Calculated properties

[RPBE] ordered scheelite-type Bi3FeMo2O12: unit cell dimension a = 17.281 Å, cell length b = 12.267 Å, cell parameter along the c axis = 5.414 Å, ∠(a, c) = 107.47 deg
[r2SCANh] 2H-SnS2 (P-3m1): enthalpy of formation = -0.49 eV per atom; vs measured: formation enthalpy -167 kJ/mol (298 K)
[BLYP] RhSn2 (I4/mcm): atomic volume = 21.8 A^3/atom; vs measured: volume 19.37 Å³/atom (diffraction)
[revPBE+D3] KBO2 (R-3c): atomic volume = 14.5 A^3/atom; vs measured: volume 14.37 Å³/atom (diffraction)
[HSEsol] chalcopyrite ZnGeP2: K0 = 90 GPa; vs measured: bulk modulus 79 GPa (energy-dispersive x-ray diffraction in a diamond anvil cell)
[vdW-DF3-opt2] LaV2Al20 (Fd-3m): unit cell dimension a = 14.543 Å; vs measured: a = 14.622 Å (CeCr2Al20-type cubic, powder, 300 K, X-ray diffraction)
[AM05] AlB2-type MgB2 (P6/mmm): elastic tensor component C33 = 266 GPa, elastic tensor component C44 = 77.3 GPa, elastic tensor component C66 = 186 GPa
[RPBE] Ni3Si (Pm-3m): isotropic shear modulus = 97.9 GPa, effective isotropic Young modulus Y = 252 GPa, effective isotropic Poisson ratio = 0.288, elastic tensor component C11 = 291 GPa, elastic tensor component C12 = 153 GPa, elastic tensor component C13 = 153 GPa; vs measured: Young's modulus 139.3 GPa
[HSE06+D3] Ba6Ge25 (P4132): unit cell dimension a = 14.360 Å; vs measured: a = 14.563 Å (298 K, XRD)
[r2SCAN meta-GGA] Ba4Ge3S9Cl2 (P63): cohesive energy per atom = 4.33 eV per atom
[r2SCANh] ScAlO3 perovskite (Pnma): calculated lowest direct bandgap = 6.39 eV
[HSE06+D3] wurtz-stannite Cu2ZnSiS4: unit cell dimension a = 7.248 Å, cell length b = 6.377 Å, cell parameter along the c axis = 6.078 Å; vs measured: a = 7.437, b = 6.4, c = 6.139 Å (single crystal, 296 K, single-crystal X-ray diffraction, on the paper's own axes)
[BEEF-vdW] NaSi3BO8 (P-1): K0 = 76 GPa; vs measured: bulk modulus 68.7 GPa (triclinic feldspar, B ordered in T1o, high-pressure powder X-ray diffraction)
[r2SCAN meta-GGA] zinc-blende ZnS: unit cell dimension a = 5.392 Å; vs measured: a = 5.42 Å (zinc blende, 300 K)
[GGA-PBE] α-Mg3Sb2: atomic volume = 26.6 A^3/atom; vs measured: volume 26.18 Å³/atom (diffraction)
[revPBE+D3] zinc-blende CuCl (F-43m): isotropic shear modulus = 5.70 GPa, effective isotropic Young modulus Y = 16.6 GPa, effective isotropic Poisson ratio = 0.451, elastic tensor component C11 = 61.0 GPa, elastic tensor component C12 = 54.7 GPa, elastic tensor component C13 = 54.7 GPa; vs measured: shear modulus 8.9 GPa, Young's modulus 24.8 GPa, Poisson's ratio 0.396 (zincblende, Hill average from single-crystal stiffnesses, ultrasonic pulse), C11 45.4 GPa (single crystal, 300 K), C12 36.3 GPa (single crystal, 300 K)